First-principles data

1. In2Tl3F7 (space group P312): optB86b-vdW average volume per atom 21.1 A^3/atom
2. Nb2PI2 (space group P-3m1): r2SCAN+rVV10 average volume per atom 25.4 A^3/atom
3. SbPTe3 (space group R3m): r2SCAN+rVV10 average volume per atom 29.3 A^3/atom
4. La2IO6Cl (space group P1): DFT (r2SCAN) average volume per atom 16.4 A^3/atom
5. NaMg5As (space group P4/nmm): r2SCAN+rVV10 average volume per atom 22.6 A^3/atom
6. Y2AlSi3 (space group Imm2): DFT (r2SCAN) average volume per atom 19.6 A^3/atom
7. Ti2Zr8Sb7 (space group P312): DFT (r2SCAN) average volume per atom 21.7 A^3/atom
8. Ca4P2I (space group R-3m): DFT (r2SCAN) average volume per atom 32.2 A^3/atom
9. β-tin monoselenide: optB86b-vdW average volume per atom 26.6 A^3/atom; vs experimental value: SnSe (Fm-3m): volume = 27.27 Å³/atom (diffraction)
10. RbHI2 (space group I4/mcm): r2SCAN+rVV10 average volume per atom 36.2 A^3/atom
11. TiSrCl6 (space group R-3): r2SCAN+rVV10 average volume per atom 26.1 A^3/atom
12. AuCs3Te2 (space group Ibam): r2SCAN+rVV10 average volume per atom 51.7 A^3/atom
13. Sn4AgTe4I (space group I4/m): r2SCAN+rVV10 average volume per atom 31.3 A^3/atom
14. VLiPO4 (space group Pnma): r2SCAN+U average volume per atom 10.4 A^3/atom
15. InScS2Cl2 (space group P2/c): DFT (r2SCAN) average volume per atom 24.8 A^3/atom
16. PbGeS3 (space group Cc): r2SCAN+rVV10 average volume per atom 26.0 A^3/atom